formula	space group	system	theory	remark	result	expt.
Bi2Mg2Yb	P-3m1	-	r2SCAN meta-GGA	-	compression modulus 40 GPa	bulk modulus = 38 GPa (resonant ultrasound spectroscopy)
Rh2SiZr (130) surface	Cmcm	-	r2SCAN meta-GGA	-	vacuum work function 4.21 eV	-
Ag2SiTe4Zn	I-4	temperature: 300, mass of: Ag, mass: 63.5	Boltzmann equation in r2SCAN, with Ag's mass set to 63.5	-	relative coherence contribution to the lattice thermal conductivity at 300 K (BTE, r2SCAN, one element's mass changed) 6.07 %; four-phonon scattering fraction for heat-carrying modes at 300 K from the Boltzmann transport equation with r2SCAN and an altered atomic mass for one element 23.4 %; mean free path above which phonons carry half of the heat at 300 K (Boltzmann transport equation, r²SCAN, altered mass for one element) 49.3 nm; a-axis lattice thermal conductivity κ_lat at 300 K with mass substitution on one element (r2SCAN, phonon BTE) 1.68 W/(m K); b-axis lattice thermal conductivity at 300 K (BTE, r2SCAN) with the atomic mass of one element changed 1.68 W/(m K); lattice thermal conductivity along the c axis at 300 K (BTE, r2SCAN, one element's mass modified) 1.59 W/(m K)	-
Mg6O8Ti (211) surface	Fm-3m	-	r2SCAN meta-GGA	-	γ_surf 2.05 J/m2	-
Cu2GeMgSe3Te (010) surface	Cm	-	r2SCAN meta-GGA	-	γ_surf 0.47 J/m2	-
Sc6Ni16Ge7	Fm-3m	-	r2SCAN+rVV10	-	spectral bandwidth of optical hyperbolicity 0.00 eV; C* (CIE L*C*h) 5; CIELAB L* 77; a* 1; b* component in CIE L*a*b* color space 5; lowest plasma energy ħω_p over all polarisations 2.95 eV	-
Hf4HgRh	P4/mmm	-	DFT (PBEsol)	-	net magnetization 0.00 μB per atom	-
BiSc3Te2 (010) surface	Immm	-	r2SCAN+rVV10	-	γ_surf 0.55 J/m2	-
Ca2LaFe2GaO8	Pm	-	r2SCAN meta-GGA	-	mass per unit volume 5.15 g/cc; energy above the convex hull of competing phases 17 meV atom⁻¹; cohesion energy 5.68 eV/atom	-
CdGe2MgP4	I-4	-	AMSET (on r2SCAN's bands)	-	electron mobility in the photodiode 396.4 cm²/Vs; photodiode hole mobility μh 221.7 cm²/Vs	-
RbTl2NbO4	Imm2	-	a model fitted to full electron-phonon transport (PBEsol, on bands fitted to HSE06's, with spin-orbit coupling)	-	peak directionally averaged thermoelectric power factor for electrons, predicted by a model fit to full matrix elements 2.1 μW/(cm K²)	-
CuO3Ta	C2/m	-	r2SCAN+U	-	cell volume per atom 13.8 Å³/atom	-
magnesium germanium phosphide	I-42d	-	r2SCAN, at 300 K with vibrations	-	r2SCAN volume at 300 K including vibrational effects 22.20 Å³/atom	-
Ge2TaTi2	P4/mbm	-	r2SCAN meta-GGA	-	modulus of elasticity in shear 98 GPa; modulus of elasticity in tension 245 GPa	-
Co3Fe5	Im-3m	-	r2SCAN meta-GGA	-	mass per unit volume 8.30 g/cc; energy above the convex hull of competing phases -1 meV atom⁻¹; cohesion energy 4.87 eV/atom; D(EF) 0.24 per eV per atom	-
NiS6Ti3 (11-26) surface	R-3	-	r2SCAN meta-GGA	-	vacuum work function 5.17 eV	-
zinc orthoarsenate	P21/c	-	r2SCAN+rVV10	-	compression modulus 105 GPa	-
Ti6BN3	P21/m	(10-2) surface	r2SCAN meta-GGA	-	γ_surf 2.29 J/m2	-
Na2PdSe2	Cmc21	-	r2SCAN meta-GGA	-	cell volume per atom 22.5 Å³/atom	-
F3LiZn	R3c	-	r2SCAN meta-GGA	-	modulus of elasticity in shear 38 GPa; modulus of elasticity in tension 99 GPa	-
AlB2-type thorium disilicide	-	-	Ziman's formula (on r2SCAN's electron-phonon coupling, with PBEsol's spin-orbit correction)	-	phonon-limited TCR at 300 K 0.391 % per K	-
As2Mg2Zn	P3m1	-	r2SCAN with the gap of HSE06, with independent particles	-	largest principal static electronic refractive index n(0) 3.32; effective single-oscillator energy 3.8 eV	-
Cs2Ge3O9Sn	P63/m	-	r2SCAN meta-GGA	-	cell volume per atom 16.2 Å³/atom	volume = 16.06 Å³/atom (diffraction)
LaO4Y	Cm	-	Boltzmann equation in r2SCAN	-	proportion of κL due to wave-like phonon tunnelling at 600 K (Boltzmann equation, r2SCAN) 8.49 %; highest-to-lowest directional ratio of lattice thermal conductivity κl at 600 K obtained by solving the BTE with r2SCAN force constants 1.33; r2SCAN BTE phonon thermal conductivity κph in the direction of poorest heat conduction at 600 K 3.37 W/(m K); mean relative phonon linewidth at 600 K (BTE, r2SCAN) 5.14 %; orientationally averaged κ_lat at 600 K from r2SCAN 4.07 W/(m K)	-
Cl2DyI	Cmcm	window: 120 400	HSE06+D3	-	dominant Raman peak position (HSE06, 120–400 cm⁻¹ window) 144 cm-1; Raman scattering efficiency of the strongest peak in the 120–400 cm⁻¹ range (HSE06) 299.0 10⁻⁹ per cm and steradian; HSE06 differential Raman cross section per unit volume summed over all non-LO lines between 120 and 400 cm⁻¹ 415.0 10⁻⁹ per cm and steradian; HSE06 peak area of the strongest Raman mode in the 120–400 cm⁻¹ region, normalized to the area of the entire spectrum 59 %; maximum phonon frequency ω_max at Γ (HSE06, no NAC) 277 cm-1	-
Cu2HgSeSiTe3	Cm	-	r2SCAN meta-GGA	-	net magnetization 0.00 μB per atom	-
MgCd2Se3	Imm2	-	HSE06 hybrid DFT	-	net magnetization 0.00 μB per atom	-
La3LiSe4	Pm-3m	-	DFT (PBEsol)	-	compression modulus 68 GPa	-
Ba6PdPt	P-31c	-	r2SCAN meta-GGA	the magnetic order is undecided	net magnetization 0.08 μB per atom	-
CaCd2Se3	Imm2	-	r2SCAN+rVV10	-	compression modulus 47 GPa	-
defect chalcopyrite zinc gallium selenide	I-4	-	r2SCAN meta-GGA	-	electronic contribution to the dielectric constant from r2SCAN 6.81	-
MgSe4Zn3	P-43m	-	DD-r2SCANH with spin-orbit coupling	-	difference between the lowest direct and fundamental band gaps (E_dir − Eg) in DD-r2SCANH 0.00 eV	-